Computed values

Sn$_{2}$Ag$_{2}$Ca$_{2}$Te$_{5}$ (P-3m1, #164); r²SCAN+rVV10; computed band gap: 0.89 eV
titanium diphosphide (TiP$_{2}$) (C2/m, #12); r2SCAN; computed band gap: 0.00 eV
Th$_{2}$CrN$_{3}$ (Immm, #71); r2SCAN; computed band gap: 0.00 eV
CsHI$_{2}$ (I4/mcm, #140); DD-r²SCANH with spin-orbit coupling; computed band gap: 5.56 eV
lead(II) oxide (PbO) (P2$_{1}$/m, #11); r²SCAN+rVV10; computed band gap: 2.25 eV [experiment: PbO (phase not stated): band gap 1.9 eV (298 K)]
CuAgRb$_{2}$I$_{4}$ (I-42m, #121); r2SCAN; computed band gap: 2.58 eV
delafossite copper scandium oxide (R-3m, #166); HSE06; computed band gap: 3.59 eV [experiment: optical gap 3.88 eV (3-layer polytype, powder, UV-vis absorption spectra)]
CeLa$_{2}$O$_{4}$Se (P4/mmm, #123); HSE06; computed band gap: 2.06 eV
AlLiSiO$_{4}$ (P6$_{4}$22, #181); HSE06; computed band gap: 6.65 eV
RuK$_{2}$ONI$_{5}$ (Pnma, #62); HSE06; computed band gap: 2.22 eV
ordered Mg$_{0.4}$Zn$_{0.6}$Se (R3m, #160); HSE06; computed band gap: 2.64 eV
sodium hexafluoroarsenate (NaAsF$_{6}$) (C2, #5); r2SCAN; computed band gap: 6.44 eV
AuLuO$_{2}$ (R-3m, #166); G0W0 with spin-orbit coupling; computed band gap: 3.76 eV
HgF$_{2}$·H$_{2}$O (Cm, #8), start: r²SCAN; GW (G0W0@r²SCAN); computed band gap: 4.83 eV
α-cadmium uranate; HSE06; computed band gap: 3.55 eV
α-aluminum oxide; an optimally tuned hybrid; computed band gap: 9.91 eV [experiment: band gap 8.8 eV (α (sapphire))]
FeZr$_{6}$Se$_{2}$ (P-62m, #189); r2SCAN; computed band gap: 0.00 eV
Au$_{2}$Ca$_{5}$ (C2/c, #15); r²SCAN+rVV10; computed band gap: 0.00 eV
Sn2P2S6 (Pc); HSE06; computed band gap: 2.58 eV
BaSbO$_{3}$ (R-3, #148); HSE06; computed band gap: 1.55 eV [experiment: BaSbO3 (breathing-distorted cubic perovskite, Fm-3m): smallest direct gap 2.54 eV (powder, 300 K, diffuse reflectance spectroscopy)]
AlLiNa$_{2}$F$_{6}$ (P2$_{1}$/c, #14); HSE06; computed band gap: 9.93 eV
ZnScLiP$_{2}$ (P3m1, #156); HSE06; computed band gap: 0.82 eV
LiBr$_{3}$·H$_{2}$O (Cm, #8); HSE06; computed band gap: 3.10 eV
YTlS$_{2}$ (R-3m, #166); HSE06; computed band gap: 2.05 eV
GaAlSe2 (R3m); r²SCAN+rVV10; computed band gap: 1.51 eV
GaBiSe$_{3}$ (C2/m, #12); HSE06; computed band gap: 1.06 eV
NaAgI$_{2}$O$_{6}$ (R3, #146); r²SCANh; computed band gap: 4.18 eV
CaSr$_{2}$Cl$_{6}$ (P-62m, #189); HSE06; computed band gap: 5.89 eV
TcLiO$_{2}$F$_{4}$ (P-42$_{1}$m, #113); HSE06; computed band gap: 4.18 eV
NbKS$_{2}$ (P6$_{3}$/mmc, #194); G0W0 with spin-orbit coupling; computed band gap: 1.37 eV
Mo2TcAl2Si4 (C222); r2SCAN; computed band gap: 0.00 eV
Li2GeSe3 (Cmc21); HSE06; computed band gap: 2.59 eV